Simulation summary

formula, space group, system, method, remark, atomic volume [Å³ per atom], experiment
rhombohedral TaVCSi, R3m, +0.75% (0001) biaxial strain, MACE-MPA-0 (machine-learned potential), -, 13.1, -
trigonal Bi3TeSe2, P-3m1, -, PET-OMat-S+D3(BJ) (machine-learned potential), -, 30.7, -
K2Br3, R-3c, at 2 GPa, DFT-PBEsol, -, 30.3, -
monoclinic GeSi3, P2/m, +0.5% [100] uniaxial strain, DFT-PBE, -, 21.3, -
orthorhombic TiSi, Cmmm, -1.5% (001) biaxial strain, LAK, -, 14.5, -
trigonal NbSi5C6, P3m1, -, WC, -, 11.1, -
rhombohedral Si5C3Ge2, R3m, -, DFT-PBEsol, -, 13.5, -
cubic WNi2Al, Fm-3m, -, PW91, -, 12.9, -
hexagonal CaMnCo10, P6/mmm, -, DFT-PBE, -, 13.3, -
monoclinic GeSn5N8, Pm, -, DFT-PBEsol, -, 15.6, -
trigonal Mg2CdZnO4, P3m1, under 6 GPa, PBE+U, -, 12.7, -
KBiHf2O6, Pmm2, -, PET-OMAD-S+D3(BJ) (machine-learned potential), -, 13.7, -
orthorhombic AuAg2CuIn12, Pmm2, -, PET-OMat-S (machine-learned potential), -, 25.5, -
Cr3Pb, Pm-3n, -, DFT-PBEsol, doubtful, 13.9, -
trigonal ScAlSb2, P3m1, under 4 GPa, DFT-PBE, -, 30.6, -
Ba2LaNbO6, C2/m, -, DFT-PBE, -, 16.5, volume = 16.10 Å³/atom (diffraction)
tetragonal SrCaTa2O6, P4/mmm, -, DFT-PBE, -, 13.2, -
B2NP, R3m, -0.8% biaxial strain in the (11-20) plane, PET-MAD-S 1.6 (machine-learned potential), -, 8.7, -
Ge, Ia-3, -, PET-OMat-S (machine-learned potential), -, 21.8, Ge (Fd-3m): volume = 22.63 Å³/atom (diffraction)
rhombohedral ScBi2GaO6, R3, -, DFT-PBEsol, -, 12.8, -
tetragonal LiFeP, P4/nmm, -, SevenNet-0 (machine-learned potential), -, 13.6, -
trigonal Ti2SSe3, P3m1, -, optB88-vdW, -, 22.1, -
tetragonal WMoO6, P4/n, -, DFT-PBE, -, 14.2, -
hexagonal Li2Ni3NbO8, P63mc, -4.5% (0001) biaxial strain, DFT-PBE, -, 9.5, -